Ca-Mg-Cu compound Ca$_{3}$MgCu$_{2}$ (P4/mmm) by BEEF-vdW → volume 26 Å^3/atom
W-Ag-Ni compound WAg$_{2}$Ni (P4/mmm) by PET-OMat-S (machine-learned potential) → E$_{f}$ 0.8 eV/atom
ScAgZnAl (F-43m), on the lattice of ScCuZnAl by r2SCAN meta-GGA (remark: without LO-TO splitting) → highest Γ-point phonon frequency 292 cm^-1
Li2O (Pnma) by RPA@r2SCAN (remark: doubtful: it includes the strain energy of another functional's geometry) → energy relative to the Fm$\bar{3}$m phase 85.35 meV/atom
magnesium platinum oxide (Mg$_{2}$PtO$_{4}$) (Cmmm) by DFT-LDA → computed VBM–CBM gap 1.9 eV
PbSnSSe (R3m), +0.8% uniaxial strain along [1-100] by GGA-PBEsol → volume 26 Å^3/atom
vanadium rhenium phosphide (VReP$_{2}$) (P$\bar{3}$m1) by WC → density of states N(E) averaged over approximately E$_{F}$ ± 0.2 eV 0.538 states/eV per atom, mean Fermi speed 4.077 10⁵ m/s
barium lutetium oxide (Ba$_{3}$Lu$_{4}$O$_{9}$) (R3), +1.2% equibiaxial strain in (10$\bar{1}$0) by HSE06 hybrid DFT → computed VBM–CBM gap 4.9 eV [experiment: unstrained Ba3Lu4O9 (R3): band gap 5.64 eV (powder, diffuse reflectance)]